Calculated properties

rock-salt NiO, (001)-plane biaxial strain: +1.6%, cell clamped out of plane by HSEsol (remark: not the ground state) → largest atomic spin magnetic moment 1.735 μ_B; vs measured: unstrained NiO (Fm-3m): ordered moment = 2 μB (for Ni, bulk)
BaFeS2O8 [P-3m1] by r2SCAN+rVV10 → largest atomic spin magnetic moment 3.608 μ_B
Sr2UCu2S5 [C2/m], +1% uniaxial strain parallel to [001] by r2SCAN meta-GGA → largest atomic spin magnetic moment 2.086 μ_B
Mg2VO3 [Immm] by N12-SX → largest atomic spin magnetic moment 2.524 μ_B
C16H28CuN2O2 [C2/c], biaxially strained by -0.75% in the (100) plane by r2SCAN+D4 → largest atomic spin magnetic moment 0.614 μ_B
CrRh2Se4 [C2/m], ↑↑↓ spin order by DFT-LDA → largest atomic spin magnetic moment 2.361 μ_B
L12 CoPt3, -1.5% uniaxial strain parallel to [110] by DFT (PBEsol) → largest atomic spin magnetic moment 1.892 μ_B, uniaxial stress σ (positive in tension) -5.270 GPa; vs measured: unstrained CoPt3 (Pm-3m): ordered moment = 1.64 μB (for Co, polarized neutron diffraction)
MnAs2O6 [P-31m] by DFT (PBEsol) → largest atomic spin magnetic moment 4.491 μ_B, magnetocrystalline anisotropy energy E_MCA (positive favors an easy axis) -0.002 meV/atom, magnetocrystalline anisotropy energy density (positive for an easy axis) -0.035 MJ/m³, M_orb for the most magnetic atomic species -0.001 μ_B
LiMnPO [Pmma] by r2SCAN-L → largest atomic spin magnetic moment 2.750 μ_B
CdVF6 [Fm-3m], AFM, alternating (111) planes by B1WC → largest atomic spin magnetic moment 0.974 μ_B
SrMg2NiF8 [P2/m], ↑↑↓ spin order by mTASK → largest atomic spin magnetic moment 1.853 μ_B
Mg2Cr2O7 [C2/m], spins parallel by r2SCAN meta-GGA (remark: doubtful: the cell isn't fully relaxed) → largest atomic spin magnetic moment 1.104 μ_B
NiTa2F12 [P-1] by PBEsol+SOC → largest atomic spin magnetic moment 1.694 μ_B, magnitude of the largest atomic orbital magnetic moment 0.170 μ_B
CuS2O7 [P-1] by vdW-DF2 → largest atomic spin magnetic moment 0.675 μ_B
Ag2CoSiTe4 [I-42m], +2.4% biaxial strain in the (001) plane, other dimensions held by mBEEF → largest atomic spin magnetic moment 2.347 μ_B
CsK2MnSe4 [I-42m], spins up-up-down by HSE06 hybrid DFT → largest atomic spin magnetic moment 2.849 μ_B
KNaMnH6 [P4/nmm] by rMGGAC → largest atomic spin magnetic moment 3.106 μ_B
CrMnO3 [Pna21] by PBE+U → largest atomic spin magnetic moment 4.040 μ_B
CuOF [C2/m], constrained to the AgOF lattice by HSE06 hybrid DFT → largest atomic spin magnetic moment 0.467 μ_B
GaCoF6 [R-3], constrained to the CrCoF6 lattice by r2SCAN meta-GGA → largest atomic spin magnetic moment 3.218 μ_B
KNiGaF6 [P312], parallel spin configuration by DFT-LDA → largest atomic spin magnetic moment 1.624 μ_B
NpF3 [P63/mmc] by AM05+U → largest atomic spin magnetic moment 4.041 μ_B
Mn5Pt [Cmmm], under +2.25% shear between [001] and [100] by DFT (PBEsol) (remark: doubtful: the result may have an error that comes from the set-up or the analysis) → largest atomic spin magnetic moment 2.520 μ_B
CoO [F-43m], tetrahedral magnetic structure by HSE06 hybrid DFT → largest atomic spin magnetic moment 2.336 μ_B; vs measured: CoO (NaCl type, Fm-3m): ordered moment = 3.8 μB (for Co, extrapolated to 0 K)
FeCu3C6N6 [P-31m] by HSE06 hybrid DFT (remark: doubtful: the run may have ended in a false, metastable or unconverged electronic or spin state) → largest atomic spin magnetic moment 0.311 μ_B
Ca3NiN3 [Cmcm] by HSE06 hybrid DFT → largest atomic spin magnetic moment 0.562 μ_B
HgIrF6 [R-3] by r2SCAN+rVV10 → largest atomic spin magnetic moment 0.598 μ_B
SrVO3 [P21/m] by HSE06 hybrid DFT → largest atomic spin magnetic moment 0.993 μ_B
SrLaVO4 [I4mm] by HISS → largest atomic spin magnetic moment 1.602 μ_B
Mg4NiO5 [C2/m], ↑↑↓ spin order by DFT (PBEsol) → largest atomic spin magnetic moment 1.522 μ_B, energy relative to the FM-initialized state 6.741 meV per Ni atom
Er2CF2 [P-3m1] by HSE06 hybrid DFT → largest atomic spin magnetic moment 2.761 μ_B
Sr2CrF6 [Cmce] by DFT (PBEsol) → largest atomic spin magnetic moment 3.404 μ_B